ScAuPb₅ (P4/mmm) was studied in GGA-PBEsol, where its volume equals 27 Å³/atom. BeCdSnO₄ (P4̄2₁m) was studied in r2SCAN+rVV10, where its calculated band gap equals 1.1 eV. Within SOGGA, Hf₃Ta₂CrN₆ (P3m1) is found to have a volume of 11 Å³/atom. Ru₂Ir₉Co (P4/mmm) ((100) in-plane biaxial strain of +0.5%) was studied in r2SCAN meta-GGA (remark: doubtful), where its magnetic moment equals 0.2 μB/atom. Within LMBJ, ordered Cd₀.₂₅Zn₀.₇₅O (P4̄m2) ((001) in-plane biaxial strain of -0.75%) is found to have a calculated smallest direct gap of 2.089 eV. When Cd0.25Zn0.75O (alloy, P63mc) is measured, the band gap is 2.46 eV (film, near-band-edge luminescence). Within GGA-PBEsol, MnNi₂Ga (P4/mmm) is found to have a density of 8.566 g/cm³, a mean distance to the nearest neighbour of 2.517 Å, a lattice constant a of 3.721 Å, a lattice constant c of 3.390 Å and a mean distance from the Mn site to its 12 nearest neighbours of 2.555 Å. Measurements on MnNi2Ga (L21, Fm-3m) find a density of 8.13 g/cm³ (293 K, X-ray density from cell 5.827 A, X-ray diffraction). Within r2SCAN+rVV10, tin monophosphide (R3̄m) is found to have a calculated band gap of 0.0 eV. Ga₄Al₄Se₇S (P3m1) ((0001) in-plane biaxial strain of +3%) was studied in PET-MAD-S 1.6+D3(BJ) (machine-learned potential), where its volume equals 25 Å³/atom. Within GGA-PBEsol, Cs4HgP2 (R-3m) is found to have a lowest optical phonon at the zone centre (negative if imaginary) of 31.69 cm⁻¹. HfTe5 (Cmcm) (-3% uniaxial strain along [100]) was studied in HSE06+D3(BJ), where its calculated band gap equals 0.0 eV. As measured, unstrained HfTe5 (Cmcm) has a band gap of 0.01 eV (single crystal, 4.2 K, magneto-infrared Landau level spectroscopy). Within PBEsol+DMFT, La2Fe3ZnSb4 (P-4m2) is found to have a largest lasting moment of a d shell in the paramagnet of 2.279 μB and a largest instantaneous moment of a d shell of 2.527 μB. V₂GaB (P6₃/mmc) (fixed V₂GaC cell) was studied in GGA-PBEsol, where its density of states within about 0.2 eV of the Fermi level equals 0.319 states/eV per atom. Within GGA-PBEsol, CuGeP2 (Ama2) is found to have a formation energy of -0.1 eV/atom. Re₄Fe₇RhSi₄ (P4̄3m) was studied in r2SCAN meta-GGA, where its density of states within about 0.4 eV of the Fermi level equals 0.694 states/eV per atom, its spin polarisation near the Fermi level equals 36.74 %, its shear modulus (Hill average) equals 62.67 GPa, its Young's modulus (Hill average) equals 174.4 GPa, its elastic constant C11 equals 297.9 GPa and its elastic constant C12 equals 252.2 GPa. BaAu (Pnma) was studied in GGA-PBEsol, where its formation energy equals -0.7 eV/atom. t-zirconium(IV) oxide (+1.5% [100]/[001] shear strain) was studied in rSCAN, where its electron effective mass equals 0.83 m_e. Within PET-OMat-S (machine-learned potential), GeC (P3m1) (at 10 GPa) is found to have a lowest optical phonon at the zone centre (negative if imaginary) of 100.6 cm⁻¹. InGeP (P3m1) was studied in r2SCAN+D3(BJ) (remark: doubtful: it includes the strain energy of another functional's geometry), where its energy relative to the P63mc structure equals -42.87 meV/atom. Within LAK, Sr2FeCuP2 (P-6m2) (remark: not the ground state; doubtful: it includes the strain energy of another functional's geometry) is found to have a formation energy of -0.7 eV/atom. TiW₂TaSi₄ (Pmm2) was studied in GGA-PBEsol, where its density equals 10.01 g/cm³, its mean distance to the nearest neighbour equals 2.584 Å, its lattice constant a equals 3.090 Å, its lattice constant b equals 7.950 Å, its lattice constant c equals 4.787 Å and its mean distance from the W site to its 12 nearest neighbours equals 2.762 Å. Co₇Au (Fm3̄m) (fixed Co₇Cu cell) was studied in SevenNet-0 (machine-learned potential), where its shear modulus (Hill average) equals 73.23 GPa, its Young's modulus (Hill average) equals 200.2 GPa, its elastic constant C11 equals 309.9 GPa, its elastic constant C12 equals 220.8 GPa, its elastic constant C44 equals 102.2 GPa and its Poisson's ratio (Hill average) equals 0.367. Within PET-OMat-S (machine-learned potential), Ti₅Cu₄Pt (P4/mmm) is found to have a formation energy of -0.2 eV/atom. Within vdW-DF-cx, LiFeI₄ (P2/m) (spins antiparallel between neighbouring (001) planes) (remark: doubtful: it includes the strain energy of another functional's geometry) is found to have an energy relative to the ferromagnetic start of -19.30 meV per Fe atom. Ru₃Ga₂B₂ (Cmmm) was studied in GGA-PBEsol, where its density of states within about 0.2 eV of the Fermi level equals 0.446 states/eV per atom.